First-principles data

Q: What does r²SCAN give for BaLaS2F [P4/nmm, No. 129] (biaxially strained by -0.5% in the (100) plane)?
A: The V/N is 26 Å³ per atom.

Q: What does OFR2 give for Mg2B [R-3m]?
A: The V/N is 16 Å³ per atom.

Q: What does LDA give for Cd4SSe2Te [Amm2, No. 38]?
A: The V/N is 28 Å³ per atom.

Task: estimate the r²SCAN result for Ga7N2P4As [R3m, No. 160].
Answer: V/N 18 Å³ per atom

Task: estimate the PET-MAD-S 1.6 (machine-learned potential) result for intermetallic LuPb [Cmcm, No. 63].
Answer: V/N 27 Å³ per atom

Task: estimate the LDA result for La2AsS [P4/mmm].
Answer: V/N 26 Å³ per atom

Q: What does PBEsol give for HgCd3S4 [P-4m2]?
A: The V/N is 25 Å³ per atom.

Q: What does r²SCAN give for Li3H2F [Immm, No. 71]?
A: The V/N is 8 Å³ per atom.

Q: What does SevenNet-l3i5 (machine-learned potential) give for intermetallic LaSc2Zn [P4/mmm, No. 123]?
A: The V/N is 25 Å³ per atom.

Q: What does PBEsol give for CsICl2 (cesium dichloroiodide) [R-3m, No. 166]?
A: The V/N is 34 Å³ per atom.
When CsICl2 (R-3m) is measured, the volume is 35.27 Å³/atom (diffraction).

Q: What does HSE06 give for BaAuAs (barium gold arsenide) [P-6m2, No. 187]?
A: The V/N is 28 Å³ per atom.

Task: estimate the PET-MAD-S 1.6 (machine-learned potential) result for alpha-tin [Fd-3m, No. 227] (ε_[110] = -3%, uniaxial).
Answer: V/N 35 Å³ per atom
In experiments on unstrained Sn (Fd-3m), the volume is 34.19 Å³/atom (diffraction).

Q: What does SOGGA11 give for intermetallic Ti3NbIn2 [P4/mmm, No. 123] (10 GPa)?
A: The V/N is 18 Å³ per atom.

Q: What does MACE-MPA-0 (machine-learned potential) give for Li2TlAsI6 [R-3, No. 148] (ε_[0001] = -1%, uniaxial)?
A: The V/N is 39 Å³ per atom.

Task: estimate the HSE06 result for Ti2GaN (titanium gallium nitride) [R-3m, No. 166] (5 GPa).
Answer: V/N 12 Å³ per atom

Q: What does r2SCAN+D3(BJ) give for TiNb3S8 (titanium niobium sulfide) [R3m, No. 160]?
A: The V/N is 20 Å³ per atom.

Task: estimate the r²SCAN result for ZrSe2 (zirconium diselenide) [C2/m, No. 12].
Answer: V/N 26 Å³ per atom

Task: estimate the r²SCAN result for Au2AgIn [I-4m2].
Answer: V/N 18 Å³ per atom

Q: What does BLYP give for PtCu3 [Pm-3m]?
A: The V/N is 14 Å³ per atom.

Q: What does MACE-MPA-0 (machine-learned potential) give for RuIrGe2 (ruthenium iridium germanide) [P4/mmm, No. 123]?
A: The V/N is 14 Å³ per atom.

Q: What does LDA give for SrZrP2O8 [P-3m1, No. 164]?
A: The V/N is 13 Å³ per atom.

Task: estimate the r2SCAN+rVV10 result for SnSb2Te4 [R-3m, No. 166] (ε_[1-100] = -1.5%, uniaxial).
Answer: V/N 32 Å³ per atom
In the lab, unstrained SnSb2Te4 (R-3m) shows a volume of 31.94 Å³/atom (diffraction).

Q: What does r²SCAN give for InGa5P3Bi3 [P3m1, No. 156]?
A: The V/N is 27 Å³ per atom.

Task: estimate the r²SCAN result for K2MoOBr5 [I4mm].
Answer: V/N 31 Å³ per atom

Q: What does HISS give for intermetallic Fe3Zn [Pm-3m, No. 221]?
A: The V/N is 13 Å³ per atom.

Task: estimate the PET-OMAD-S (machine-learned potential) result for GaAl3As2PSb [Pm, No. 6] (biaxially strained by -1% in the (001) plane).
Answer: V/N 23 Å³ per atom

Task: estimate the r²SCAN result for SnPbGe2 (tin lead germanide) [Pmc21, No. 26] (biaxially strained by -1.6% in the (001) plane).
Answer: V/N 29 Å³ per atom

Task: estimate the r²SCAN result for Ir2SnPb3 [Pn-3m].
Answer: V/N 24 Å³ per atom

Task: estimate the PBEsol result for LiMgN3O6 [R3m, No. 160].
Answer: V/N 11 Å³ per atom

Q: What does r²SCAN give for KLaS2 (potassium lanthanum sulfide) [R-3m, No. 166]?
A: The V/N is 29 Å³ per atom.
In the lab, it shows a volume of 28.79 Å³/atom (300 K, diffraction).

Q: What does TM give for NbRhCo4 [F-43m]?
A: The V/N is 12 Å³ per atom.

Q: What does HSE06 give for InGaPAs [P3m1, No. 156]?
A: The V/N is 24 Å³ per atom.